First-principles data

formula  symmetry  case  experiment  functional  remark  result
monoclinic CsK$_4$  C2/m, No. 12  -  -  RPBE  doubtful: it includes the strain energy of another functional's geometry  energy of formation 0.06 eV per atom
BaSrHfTiO6  F-43m  -  -  DFT-PBE  -  volume 13.6 Å³ per atom
zincite (ZnO)  -  -  highest zone-centre phonon 551.7 cm⁻¹ (single crystal, 10 K, inelastic neutron scattering)  DFT-PBEsol  without LO-TO splitting  top optical phonon 532 cm⁻¹
beta-Si$_3$N$_4$  P6$_3$/m, No. 176  -  volume 10.40 Å³/atom (295 K, diffraction)  SevenNet-0+D3(BJ) (machine-learned potential)  -  volume 10.5 Å³ per atom
tetragonal NaAgHgO$_2$  I4mm, No. 107  -  -  DFT-PBE  -  calculated band gap 0.00 eV
MgRuP2  R3m  at 2 GPa  -  DFT-PBE  -  change in volume -2.309 %
Ga2SSeTe2Tl2  -  nanosheet  -  PBEsol+D3(BJ)  -  calculated band gap 1.02 eV
monoclinic BaPO$_3$  P2$_1$/c, No. 14  -  -  rSCAN  -  calculated smallest direct gap 5.812 eV